How well do first-principles methods describe NaMnP2O7 (P-1)?

### Volume
| source | value | notes |
|---|---|---|
| PBE+U | 12.06 Å³/atom | calculated |
| experiment | 12.18 Å³/atom | diffraction |